{"compound": "CaF2", "space_group": "Fm-3m, no. 225", "system": "+1.5% [110] uniaxial strain", "measured": "unstrained CaF2 (fluorite, Fm-3m): highest zone-centre phonon 323 cm⁻¹ (single crystal, 300 K, Raman spectroscopy)", "method": "PBE", "remark": "without LO-TO splitting", "highest Γ-point phonon frequency [cm-1]": 312}
{"compound": "monoclinic HfO2", "space_group": "P21/c", "system": "+4.5% biaxial strain in the (001) plane", "measured": "unstrained HfO2 (P21/c): band gap 5.9 eV", "method": "PBE0@PBE", "theoretical electronic band gap [eV]": 6.50}
{"compound": "Cu2NiSn", "space_group": "Fm-3m", "method": "r2SCAN", "DOS within ~0.2 eV of EF [states/eV per atom]": 0.406, "average electron speed at the Fermi level [10⁵ m/s]": 7.908}
{"compound": "Cd2SSe", "space_group": "R3m, no. 160", "system": "biaxially strained by +2% in the (0001) plane", "method": "PBEsol", "E(ε) − E(0) [meV/atom]": 5.687, "mean in-plane stress σ∥ (positive = tensile) [GPa]": 1.823}
{"compound": "AlB2N3", "space_group": "Amm2, no. 38", "method": "LDA", "electron effective mass [mₑ]": 0.52}
{"compound": "KSrZrNbO6", "space_group": "P42/mmc", "method": "MACE-MPA-0 (machine-learned potential)", "isotropic shear modulus μ (Hill approximation) [GPa]": 88.79, "Young's modulus E in the Hill approximation [GPa]": 223.3, "Γ-point frequency of the computational cell's topmost phonon branch [cm-1]": 824.6, "relative energy vs. F-43m ordering [meV/atom]": 10.68, "νH": 0.257, "longitudinal wave speed cL in a polycrystal [km/s]": 7.533}
{"compound": "InGaAs2", "space_group": "R-3m", "system": "-0.8% biaxial strain in the (0001) plane", "method": "PET-OMat-S (machine-learned potential)", "E(ε) − E(0) [meV/atom]": 0.480, "mean in-plane stress σ∥ (positive = tensile) [GPa]": -0.441}
{"compound": "Sn4ZrSe10", "space_group": "P-3m1, no. 164", "system": "same cell size and shape as Sn4GeSe10", "method": "PBE+D3(BJ)", "remark": "doubtful: the gap is so narrow that the bands may be inverted", "harmonic mean of the directional hole effective masses [mₑ]": 0.442}
{"compound": "Al5P3As2", "space_group": "I-4m2, no. 119", "system": "-2.25% equibiaxial strain in (110), other strain components zero", "method": "r2SCAN", "frequency of the lowest Γ-point optical mode (negative values denote imaginary frequencies) [cm-1]": 85.85, "direction-averaged optical dielectric constant": 7.596, "polarization-averaged long-wavelength refractive index": 2.756}
{"compound": "PbHfS3", "space_group": "Pnma, no. 62", "system": "uniaxial ε_[010] = -1.5%, ε⊥ = 0", "method": "PBE", "E(ε) − E(0) [meV/atom]": 1.843, "axial stress under uniaxial loading (tensile positive) [GPa]": -1.526}
{"compound": "WMo2ReS8", "space_group": "P-6m2, no. 187", "method": "PBEsol", "theoretical electronic band gap [eV]": 0.00}
{"compound": "Al4PAs2Sb", "space_group": "Pmm2, no. 25", "method": "PBEsol", "polycrystalline transverse sound velocity [km/s]": 3.220, "Debye temperature from elastic wave velocities [K]": 371.4}
{"compound": "Na2S", "space_group": "P63/mmc", "measured": "Na2S (Fm-3m): formation enthalpy -89.8 kcal/mol (291 K)", "method": "PBE", "E_form [eV per atom]": -0.98}
{"compound": "MgZnSe2", "space_group": "R-3m, no. 166", "method": "LDA", "frequency of the lowest Γ-point optical mode (negative values denote imaginary frequencies) [cm-1]": 72.08}
{"compound": "NaPbAs", "space_group": "P4/nmm, no. 129", "method": "PBE+D3(BJ)", "DOS within ~0.2 eV of EF [states/eV per atom]": 0.311}
{"compound": "AlIn3N4", "space_group": "P-43m, no. 215", "method": "HSEsol", "theoretical minimum direct band gap [eV]": 1.388}